With r2SCAN, we obtain for hexagonal nickel indium tin antimonide (Ni6In2SnSb) in P-6m2 a calculated energy gap of 0.00 eV.
With TPSSh, we obtain for hexagonal BTe3O3F15 in P6_3/m (-1.5% isotropic strain within the (0001) plane) a calculated energy gap of 5.80 eV.
With HSE06, we obtain for monoclinic Pb3BeSSe3 in Cm a calculated energy gap of 1.48 eV.
Calculations on Ta8Co in I4/mmm (-3% biaxial strain in the (001) plane) with PBEsol+DMFT yield a calculated energy gap of 0.00 eV.
Calculations on orthorhombic Li2CdSiS2Se2 in Fmm2 with r2SCAN0 yield a calculated energy gap of 3.96 eV.
Calculations on orthorhombic indium tungsten nitride (InWN3) in Pmc2_1 with AM05 yield a calculated energy gap of 0.88 eV.
Calculations on tetragonal Cd-Pt-Au compound CdPtAu6 in I4/mmm with PBEsol yield a calculated energy gap of 0.00 eV.
Calculations on Fe2PtAu3Ir2 in Pmmm (+1.6% biaxial strain in the (010) plane) with r2SCAN yield a calculated energy gap of 0.00 eV.
Calculations on NbMo in R-3m with TPSS yield a calculated energy gap of 0.00 eV.
Calculations on tetragonal Sc-Ru-Ga-Sn compound Sc2Ru4GaSn in P4/mmm with r2SCAN yield a calculated energy gap of 0.00 eV.
With HLE16, we obtain for 3R-AgAlO2 (under uniaxial strain of +1.5% in the [11-20] direction, other dimensions fixed) a calculated energy gap of 2.31 eV. When unstrained AgAlO2 (3-layer polytype, R-3m) is measured, the band gap is 3.2 eV (powder, diffuse reflectance).
With LDA, we obtain for hexagonal molybdenum selenide (MoSe2) in P-6m2 (at 1 gigapascals) a calculated energy gap of 0.84 eV. When MoSe2 (P63/mmc) at ambient pressure is measured, the band gap is 1.11 eV.
Calculations on EuPtAl2 in R-3m with HSE06 yield a calculated energy gap of 0.00 eV.
Calculations on monoclinic C13H10N4S5 in C2 with DD-RSH-CAM yield a calculated energy gap of 1.48 eV.
Calculations on tetragonal ordered PtGe0.5Si0.5 in P4/nmm (in the unit cell of Ni2GeSi) with r2SCAN yield a calculated energy gap of 0.00 eV.
Calculations on tetragonal ordered TiSi0.5Ge0.5O4 in I-4m2 (in the unit cell of Zr2SiGeO8) with PBEsol+U yield a calculated energy gap of 2.46 eV.
With HSE06, we obtain for CdMg4S3Te2 in Imm2 a calculated energy gap of 2.34 eV.
With revTPSS, we obtain for tetragonal calcium indium telluride (CaIn2Te4) in I422 (-1.5% isotropic strain within the (001) plane) a calculated energy gap of 0.89 eV.
Calculations on monoclinic ordered CdGeSb1.5P0.5 in C2 with HSE06 yield a calculated energy gap of 0.36 eV.
With HSE06, we obtain for tetragonal calcium iron oxide (CaFeO2) in P4/mmm (at 4 gigapascals) a calculated energy gap of 0.00 eV.
Calculations on monoclinic ordered Hf0.5Ti0.5Se2 in C2 with HSE06+D3(BJ) yield a calculated energy gap of 0.60 eV.
Calculations on rhombohedral ordered AlAs0.375Sb0.625 in R3m (R3m chemical order, 12% hetero-pairs) with HSE06 yield a calculated energy gap of 1.17 eV.
Calculations on monoclinic C2Br6Se in P2_1/m (at 3 gigapascals) with B3LYP yield a calculated energy gap of 1.87 eV.
With PBE0, we obtain for orthorhombic rubidium protactinium fluoride (RbPaF6) in Cmme (at 2.5 gigapascals) a calculated energy gap of 7.25 eV.